Computed values

* Cs3KHf4Te8 in R3m: HSE06 hybrid DFT formation energy from the elements -0.99 eV/atom
* IrRu3O8 in R-3: r2SCAN meta-GGA formation energy from the elements -1.10 eV/atom
* Cu5Al2 in R-3m: r²SCAN+rVV10 (remark: doubtful: it includes the strain energy of another functional's geometry) formation energy from the elements -0.04 eV/atom
* ThTi2O6 in C2/m: SevenNet-0 (machine-learned potential) formation energy from the elements -3.37 eV/atom; vs lab value: formation enthalpy -3097 kJ/mol (298 K, oxide melt drop solution calorimetry)
* NbNi2Al in P4/mmm: HSE06 hybrid DFT (remark: doubtful: it includes the strain energy of another functional's geometry) formation energy from the elements -0.43 eV/atom
* Ga4N3As in Cm: DFT-LDA (remark: doubtful: it includes the strain energy of another functional's geometry) formation energy from the elements -0.39 eV/atom
* MgBeGe2P3Sb in P1: r²SCAN-L formation energy from the elements -0.21 eV/atom
* Sr4Cu4Si7Ge in Cm: DFT (PBEsol) formation energy from the elements -0.42 eV/atom
* Tl2ReBr6 in C2/m, two-dimensional (2D) nanosheet, 1 layer: rVV10 (remark: not the ground state) formation energy from the elements -0.73 eV/atom
* Zn4SnGeSi2As8 in P1: PET-OMat-S (machine-learned potential) formation energy from the elements -0.13 eV/atom
* SrB2C2 in I4/mcm: DFT-LDA (remark: doubtful: it includes the strain energy of another functional's geometry) formation energy from the elements -0.32 eV/atom
* SrCaPt2Al6 in Amm2: OFR2 formation energy from the elements -0.70 eV/atom
* LaLu5IrTe2 in Amm2: r2SCAN meta-GGA formation energy from the elements -0.86 eV/atom
* AgCd2GaTe4 in Pm: PET-MAD-S 1.6 (machine-learned potential) formation energy from the elements -0.41 eV/atom
* Hg2ZnTe3 in P3m1: PET-OMAD-S (machine-learned potential) formation energy from the elements -0.21 eV/atom
* In3TeSeS2 in P-1: PET-OMat-S (machine-learned potential) formation energy from the elements -0.43 eV/atom
* ordered In0.5Ga0.5S in I4/mcm: DFT (PBEsol) formation energy from the elements -0.54 eV/atom
* Sc5CuSe6S2 in R3m: PET-MAD-S 1.6 (machine-learned potential) formation energy from the elements -1.80 eV/atom
* Ir4Al2InSn3 in Pm: HSE06 hybrid DFT formation energy from the elements -0.50 eV/atom
* La4Ag6CuNi in Fmm2: MACE-MPA-0 (machine-learned potential) formation energy from the elements -0.27 eV/atom
* Ag8Sn in I4/mmm: optB88-vdW (remark: doubtful: it includes the strain energy of another functional's geometry) formation energy from the elements 0.04 eV/atom
* SnGeBi4Se8 in Cm, two-dimensional (2D) nanosheet, 1 layer: PET-MAD-S 1.6+D3(BJ) (machine-learned potential) formation energy from the elements -0.34 eV/atom
* TiRuCoGe in F-43m: DFT (PBEsol) formation energy from the elements -0.56 eV/atom
* SrBi2S6 in P-31m: DFT (PBEsol) formation energy from the elements -0.29 eV/atom